Simulation summary

## PdAuSn8 [C222], +1.6% [010] uniaxial strain, lateral dimensions fixed
vdW-DF-C09 results
remark: doubtful
electronic density of states near the Fermi level (within about 0.2 eV): 0.428 states/eV per atom

## GaAlB2N4 [Cm]
PBE0@PBE results
computed band gap: 6.1 eV

## BST 50/50 [Fm-3m]
r2SCAN results
remark: doubtful: it includes the strain energy of another functional's geometry
heat of formation: -3.4 eV per atom

## InGaAsSb [P3m1]
PET-OMat-S (machine-learned potential) results
heat of formation: -0.2 eV per atom

## elemental selenium [C2/m], pressurized to 1 GPa
PBE+D3(BJ) results
calculated density: 6.066 g/cm^3
average nearest-neighbor distance ⟨dNN⟩: 2.660 Å
smallest separation between any selenium atom and another atom: 2.646 Å
expt.: Se (gray (metallic), hexagonal, P3121) at ambient pressure: density 4.81 g/cm³ (293 K)

## cadmium(II) bromide, sheet, in the CdCl2 lattice
r2SCAN results
E_vac − E_VBM: 7.4 eV

## GeSiC2 [P-6m2], +1.5% biaxial strain in the (0001) plane
PBE+D3(BJ) results
total (electronic + ionic) dielectric constant: 16

## BAlPSb [P3m1]
LDA results
hole conductivity effective mass (directional harmonic mean): 0.295 m_0

## MnFeCo3Ni3 [P4mm], +1% [110] uniaxial strain
PBEsol results
computed band gap: 0.0 eV

## HfTi3O8 [P-4m2]
PBE results
remark: without LO-TO splitting
maximum zone-center phonon frequency (no LO-TO splitting): 686 cm^-1

## MgZn2S3 [P3m1]
PBE results
single-crystal elastic constant C33: 117.9 GPa
single-crystal elastic constant C44: 22.09 GPa

## TiVO4 [Pnc2], -1% [001] uniaxial strain
r2SCAN results
distance from vanadium to the furthest atom in its first coordination sphere: 2.000 Å
mean ε_trans: 0.337 %

## 1T-SnSe2 [P-3m1]
PBE+D3(BJ) results
volume: 25 A^3/atom
expt.: volume 25.73 Å³/atom (diffraction)

## NbAlCoNi [Pmmm], in the NbRuCoNi lattice
PBE results
net spin moment: 0.0 Bohr magnetons per atom

## WFeCu2Sb2 [P4mm], +1.5% uniaxial strain along [110]
PBEsol results
computed band gap: 0.0 eV

## GeBi2Te4, sheet
SCAN results
E_vac − E_VBM: 5.3 eV

## zinc telluride, (001) in-plane biaxial strain of +0.8%
PET-OMAD-S (machine-learned potential) results
energy difference ΔE with respect to the unstrained lattice: 0.684 meV atom⁻¹
average in-plane stress (tensile positive): 0.491 GPa

## ReSSe, sheet
PBEsol results
electronic density of states near the Fermi level (within about 0.2 eV): 0.297 states/eV per atom

## In5GaSe6, sheet, ε_biax = +1.5% in plane
SevenNet-0 (machine-learned potential) results
energy difference ΔE with respect to the unstrained lattice: 2.920 meV atom⁻¹
average in-plane stress (tensile positive): 0.862 N/m

## tetragonal CaTiO3 [I4/mcm], -1.2% biaxial strain in the (001) plane
rigid-ion Morse (force field) results
volume: 11 A^3/atom
expt.: unstrained CaTiO3 (I4/mcm): volume 11.76 Å³/atom (298 K, diffraction)

## BaCaTi2O6 [Amm2]
PBE results
volume: 13 A^3/atom

## Al4HfZrC5 [R3m], (0001) in-plane biaxial strain of -2%
PBEsol results
computed band gap: 0.0 eV

## GeSi3C4 [Pmm2]
LDA results
electronic density of states near the Fermi level (within about 0.2 eV): 0.172 states/eV per atom

## W3MoSi8 [C2/m]
MACE-MPA-0 (machine-learned potential) results
Voigt–Reuss–Hill shear modulus: 196.0 GPa
polycrystalline Young's modulus (Hill): 481.3 GPa

## HfSnO4 [Cmmm], (001) in-plane biaxial strain of +2%
HSE06 results
computed band gap: 3.7 eV

## SnWO5 [Cc], pressurized to 2 GPa
r2SCAN results
distance from tin to the furthest atom in its first coordination sphere: 2.229 Å
relative volume variation: -1.694 %

## W2NCl8 [P-1], +2% biaxial strain in the (001) plane
rev-vdW-DF2 results
remark: doubtful
electronic density of states near the Fermi level (within about 0.4 eV): 0.426 states/eV per atom

## InGaSb2 [P3m1]
PET-OMat-S+D3(BJ) (machine-learned potential) results
volume: 32 A^3/atom

## CoPtNi2 [C2/m]
EAM (force field) results
compression modulus: 200 GPa

## Y6V6P17 [Fmm2]
PBE results
volume: 19 A^3/atom

## Co2NiSi6 [P-3m1]
PBEsol results
heat of formation: -0.6 eV per atom

## Sc4Se3Te3 [C2]
WC results
computed lowest direct band-gap energy E_dir: 0.723 eV